Computed values

When In2Se (P-3m1) (on the lattice of In2Te) is calculated with r²SCAN, the density of states within about 0.2 eV of the Fermi energy is 0.179 states/eV per atom.

We ran r²SCAN on TiPtAl2 (P4/mmm) and found that its density of states within about 0.2 eV of the Fermi energy is 0.336 states/eV per atom, its average vF is 4.197 10⁵ m/s, its Drude plasma energy ħω_p along the c axis is 4.312 eV, its product of resistivity and electron mean free path, averaged over directions is 19.57 10⁻¹⁶ Ω m², its ρλ perpendicular to the c-axis is 20.79 10⁻¹⁶ Ω m² and its bulk resistivity × MFP, c direction is 17.52 10⁻¹⁶ Ω m².

When silver indium diselenide (R-3m) (-1.5% (11-20) biaxial strain) is calculated with r²SCAN+D4, the density of states within about 0.2 eV of the Fermi energy is 0.212 states/eV per atom, the average vF is 3.630 10⁵ m/s, the strain energy is 3.578 meV/atom and the avg. in-plane stress (+ = tension) is -1.746 GPa.

We ran MS1 on Pt5Li (P4/mmm) and found that its density of states within about 0.2 eV of the Fermi energy is 1.299 states/eV per atom.

We ran AM05 on LaAu2Zn2B (P4/mmm) (on the lattice of LaRh2Zn2B) and found that its density of states within about 0.2 eV of the Fermi energy is 0.530 states/eV per atom.

We ran rVV10 on SnZrS3Se (Cm) and found that its density of states within about 0.2 eV of the Fermi energy is 0.164 states/eV per atom, its G_Hill is 17.39 GPa, its Hill-averaged Young's modulus is 44.63 GPa and its Poisson's ratio (Hill) is 0.283.

We ran WC on CuIn (P6/mmm) and found that its density of states within about 0.2 eV of the Fermi energy is 0.341 states/eV per atom.

We ran r²SCAN on tantalum monoboride (Cmcm) (+1.5% strain applied along the [001] axis) and found that its density of states within about 0.2 eV of the Fermi energy is 0.196 states/eV per atom, its average vF is 6.730 10⁵ m/s, its strain energy is 3.830 meV/atom and its uniaxial stress σ (positive in tension) is 7.393 GPa.

We ran r²SCAN on RuPtNiAl3 (P4mm) and found that its density of states within about 0.2 eV of the Fermi energy is 0.276 states/eV per atom, its direction-averaged Drude plasma frequency is 5.348 eV, its ħω_p,ab is 6.046 eV, its Drude plasma energy ħω_p along the c axis is 3.565 eV, its product of resistivity and electron mean free path, averaged over directions is 13.13 10⁻¹⁶ Ω m² and its ρλ perpendicular to the c-axis is 10.11 10⁻¹⁶ Ω m².

When Sr3ZnO (Pm-3m) is calculated with HSE, the density of states within about 0.2 eV of the Fermi energy is 0.636 states/eV per atom.

We ran PBEsol+SOC on LaFe2 (Fd-3m) and found that its density of states within about 0.2 eV of the Fermi energy is 1.123 states/eV per atom, its largest on-site spin moment is 1.895 μB and its largest magnitude of the atomic orbital moment μL is 0.049 μB.

When RuSn2 (I4/mcm) ((110) biaxial strain, ε∥ = +2%, ε⊥ = 0) is calculated with GGA-PBEsol, the density of states within about 0.2 eV of the Fermi energy is 0.678 states/eV per atom, the strain energy is 14.31 meV/atom and the avg. in-plane stress (+ = tension) is 5.594 GPa.

We ran optB86b-vdW on Pd3HfSe5 (R3) and found that its density of states within about 0.2 eV of the Fermi energy is 0.268 states/eV per atom.

When Mo2PtCu (Pmm2) is calculated with LDA, the density of states within about 0.2 eV of the Fermi energy is 0.582 states/eV per atom and the average vF is 3.825 10⁵ m/s.

We ran r²SCAN on Co2PtPdSi2 (P4mm) and found that its density of states within about 0.2 eV of the Fermi energy is 0.692 states/eV per atom.

We ran r²SCAN+rVV10 on fluorite-type nickel disilicide ((110) biaxial strain, ε∥ = -2.25%, ε⊥ = 0) and found that its density of states within about 0.2 eV of the Fermi energy is 0.262 states/eV per atom, its average vF is 6.303 10⁵ m/s, its direction-averaged Drude plasma frequency is 5.325 eV, its product of resistivity and electron mean free path, averaged over directions is 13.99 10⁻¹⁶ Ω m², its strain energy is 17.28 meV/atom and its avg. in-plane stress (+ = tension) is -9.958 GPa. Experimentally, unstrained NiSi2 (Fm-3m) has a plasma energy of 4.6 eV.

We ran HSE on Ir2Si (Fm-3m) and found that its density of states within about 0.2 eV of the Fermi energy is 0.591 states/eV per atom, its average vF is 8.312 10⁵ m/s, its G_Hill is 50.56 GPa, its Hill-averaged Young's modulus is 143.1 GPa, its Poisson's ratio (Hill) is 0.415 and its longitudinal wave velocity of the polycrystalline aggregate is 4.724 km/s.

When ordered Sn0.3Si0.7 (I-4m2) is calculated with r²SCAN (remark: doubtful: the average over energy may be far from the value at the Fermi level itself, and can even change the other way), the density of states within about 0.2 eV of the Fermi energy is 0.115 states/eV per atom.

We ran WC on fcc gold and found that its density of states within about 0.2 eV of the Fermi energy is 0.278 states/eV per atom, its average vF is 13.76 10⁵ m/s, its direction-averaged Drude plasma frequency is 9.011 eV and its product of resistivity and electron mean free path, averaged over directions is 8.440 10⁻¹⁶ Ω m². When it is measured, the plasma energy is 9.02 eV (Drude fit to measurements, epsilon infinity taken as 1).

We ran GGA-PBEsol on FeRuSi8 (Cmmm) and found that its density of states within about 0.2 eV of the Fermi energy is 0.355 states/eV per atom, its G_Hill is 71.14 GPa, its Hill-averaged Young's modulus is 185.1 GPa, its Poisson's ratio (Hill) is 0.301, its longitudinal wave velocity of the polycrystalline aggregate is 7.608 km/s and its transverse sound velocity vt of the polycrystalline aggregate is 4.061 km/s.

When CaMg2Cd2 (I4/mmm) (same cell size and shape as CaMg2Zn2) is calculated with LDA, the density of states within about 0.2 eV of the Fermi energy is 0.503 states/eV per atom.

We ran HSEsol+SOC on NbMo3 (P4_2/mmc) and found that its density of states within about 0.2 eV of the Fermi energy is 0.558 states/eV per atom.

We ran AM05 on CoZnSi (P2_1/m) (same cell size and shape as CoAlSi) and found that its density of states within about 0.2 eV of the Fermi energy is 0.449 states/eV per atom.

We ran HSE on NiPtSn2 (P-3m1) (on the lattice of NiPtBi2) and found that its density of states within about 0.2 eV of the Fermi energy is 0.374 states/eV per atom and its average vF is 10.39 10⁵ m/s.